Calculated properties

In2Ga2NSb3 (space group P3m1) was studied in DFT (PBEsol), where its ΔH$_{f}$ equals 0.14 eV atom⁻¹.
CaMn$_{2}$P$_{2}$ (space group No. 164) (uniaxial strain ∥ [0001]: +1.5%, transverse dimensions constant) was studied in SevenNet-l3i5 (machine-learned potential), where its E$_{strain}$ equals 1.311 meV atom⁻¹ and its applied uniaxial stress (σ > 0 for tension) equals 1.638 GPa.
Within PBEsol+DMFT, V2SiSb3 (space group P-4m2) is found to have a max. long-lived d moment (PM state) of 0.484 μ_B, a largest instantaneous d-shell magnetic moment of 1.966 μ_B and a quasiparticle mass enhancement of 1.417.
ordered NbW$_{0.5}$Mo$_{0.5}$C$_{2}$ (space group No. 8) was studied in hybrid DFT (HSE06), where its calculated band gap E$_{g}$ equals 0.00 eV.
Within optB88-vdW, ordered ZnS$_{0.5}$Te$_{0.5}$ (space group No. 156) is found to have a calculated lowest direct band-gap energy E$_{dir}$ of 0.233 eV.
Within r²SCANh, Mg2Hg2Se3Te (space group R3m) (-1% biaxial strain in the (11-20) plane) is found to have a calculated lowest direct band-gap energy E$_{dir}$ of 0.847 eV, an E$_{strain}$ of 1.349 meV atom⁻¹ and a half-trace of the in-plane stress tensor (compression negative) of -0.734 GPa.
Within rigid-ion Morse (force field), normal spinel magnesium aluminium oxide (+2.4% axial strain in the [111] direction) is found to have a V/N of 9.5 Å^3/atom. Measurements on unstrained MgAl2O4 (Fd-3m) find a volume of 9.45 Å³/atom (diffraction).
Within DFT (r2SCAN), CsPbBr3 (space group R-3c) (-1.5% biaxial strain in the (0001) plane) is found to have an E$_{strain}$ of 1.686 meV atom⁻¹ and a half-trace of the in-plane stress tensor (compression negative) of -0.433 GPa.
Within hybrid DFT (HSE06), ScBiAl$_{2}$O$_{6}$ (space group No. 146) (remark: doubtful: it includes the strain energy of another functional's geometry) is found to have a ΔH$_{mix}$ relative to BiAlO$_{3}$ (R3c) and ScAlO$_{3}$ (R3c) of 45.12 meV atom⁻¹.
Within DFT (PBEsol), diindium trisulfide (In$_{2}$S$_{3}$) (space group No. 148) (remark: doubtful) is found to have a mean electronic dielectric constant ε$_{∞}$ of 8.750 and a directionally averaged long-wavelength refractive index of 2.958. As measured, In2S3 (I41/amd) has an electronic permittivity of 6.5. As measured, In2S3 (γ, P-3m1) has a refractive index of 3.06 (300 K, As-doped).
Within DFT (r2SCAN), ordered HgS$_{0.5}$Se$_{0.25}$Te$_{0.25}$ (space group No. 8) is found to have a V/N of 29.1 Å^3/atom.
Within DFT (r2SCAN), ScLaSi2 (space group Amm2) is found to have a density of 4.447 g/cm3, a mean distance to the closest neighbouring atom of 2.711 angstrom, an a-axis length of 3.837 angstrom, a cell length b of 4.283 angstrom, a cell parameter along the c axis of 10.91 angstrom and a mean Sc-site bond distance (CN = 7) of 3.003 angstrom.
ScAuO (space group No. 129) was studied in MS0, where its ΔH$_{f}$ equals -2.30 eV atom⁻¹.
Within DFT (PBEsol), SrHOI (space group No. 186) (-2% equibiaxial strain in (0001)) (remark: without LO-TO splitting) is found to have a highest Γ-point phonon frequency of 3552 cm⁻¹.
Within DFT (LDA), RbK3Zn2As2H2 (space group Pm) (-1.2% uniaxial strain along [001]) is found to have an E$_{strain}$ of 0.242 meV atom⁻¹ and an applied uniaxial stress (σ > 0 for tension) of -0.273 GPa.
CdHg6Te7 (space group R3m) was studied in Stillinger-Weber (force field), where its V/N equals 33.7 Å^3/atom.
SrHOBr (space group No. 186) was studied in DD-PBE0, where its calculated band gap E$_{g}$ equals 7.25 eV.
Ba$_{2}$Sc$_{2}$O$_{5}$ (space group No. 123) was studied in DFT (PBEsol), where its ΔH$_{f}$ equals -3.21 eV atom⁻¹.
double perovskite MgLa$_{2}$GeO$_{6}$ (+1% axial strain in the [11$\bar{2}$0] direction) was studied in DFT (r2SCAN), where its mean electronic dielectric constant ε$_{∞}$ equals 4.388 and its directionally averaged long-wavelength refractive index equals 2.095.
Within SG4, Be$_{3}$Zn$_{2}$SeTe$_{4}$ (space group No. 160) (-0.75% axial strain in the [11$\bar{2}$0] direction) is found to have a V/N of 23.0 Å^3/atom.
Within DFT (LDA), InB2P2Sb (space group P3m1) (on the lattice of GaB2P2Sb) is found to have a density of electronic states g(E) within roughly 0.2 eV on either side of the Fermi level of 0.167 states/eV per atom.
Within DFT (PBEsol), InTl$_{2}$ (space group No. 139) (remark: without LO-TO splitting) is found to have a highest Γ-point phonon frequency of 86 cm⁻¹.
NbMo (space group No. 65) was studied in DFT (LDA), where its density of electronic states g(E) within roughly 0.2 eV on either side of the Fermi level equals 0.598 states/eV per atom, its mean Fermi speed equals 8.069 10⁵ m/s and its energy relative to the CsCl-type phase equals 44.61 meV atom⁻¹.
W$_{3}$Cr$_{5}$ (space group No. 123) was studied in AM05+SOC, where its density of electronic states g(E) within roughly 0.2 eV on either side of the Fermi level equals 0.637 states/eV per atom.